First-principles data

We ran DFT-PBE on CO3V3 (space group Pm-3m) and found that its K0 is 252 GPa. When F3O3V2 (space group P1) is calculated with r²SCAN+U, the formation enthalpy is -2.65 eV atom⁻¹. We ran DD-r²SCANH on ordered K0.5Na0.5C (space group P2_13) and found that its difference between the lowest direct and fundamental band gaps (E_dir − Eg) in DD-r2SCANH is 0.00 eV. When TaNbN2 (space group Pmm2) (no spin) is calculated with DFT (r2SCAN), the calculated density is 11.59 g/cm3, the crystal binding energy relative to isolated atoms is 7.33 eV atom⁻¹ and the DOS(EF) is 0.03 per eV per atom. We ran DFT (r2SCAN) on BBe2BrO3 (space group C2) and found that its calculated density is 2.78 g/cm3, its decomposition energy ΔEd (compound minus competing phases) is -54 meV per atom and its crystal binding energy relative to isolated atoms is 5.88 eV atom⁻¹. We ran r²SCAN linear response, mean field on Li2BaOs2O7 (space group I4/mmm) and found that its mean-field T_N from linear-response exchange constants is 1030 K. When 3R-tantalum diselenide (space group R3m) is calculated with rev-vdW-DF2, the atomic volume is 22.0 A^3/atom. Experiment gives TaSe2 (P63/mmc) a volume of 21.75 Å³/atom (diffraction). We ran r²SCAN+rVV10 on RbZn4As3 (space group P63/mmc) and found that its formation enthalpy is -0.35 eV atom⁻¹. We ran r²SCAN+U on MnPO4 (manganese(III) phosphate) (space group I-4) and found that its calculated density is 3.15 g/cm3 and its decomposition energy ΔEd (compound minus competing phases) is 81 meV per atom. When MnPO4 (purpurite, Pnma) is measured, the density is 3.4 g/cm³. When PbHfO3 (lead hafnate) (space group C2/m) is calculated with DFT (r2SCAN), the formation enthalpy is -2.70 eV atom⁻¹. When CuKO (space group I4_1/amd) is calculated with hybrid DFT (HSE06), the theoretical smallest direct gap is 2.54 eV. When RhSiTi (space group Pnma) is calculated with DFT (r2SCAN), the average binding energy of interstitial H is 0.01 eV atom⁻¹, the volume expansion upon H insertion is 1.3 %, the inserted H per f.u. is 0.5, the energy above the convex hull of competing phases when fully loaded with hydrogen is 16 meV per atom and the average binding energy Eb of the hydrogen filling the structure is 0.01 eV.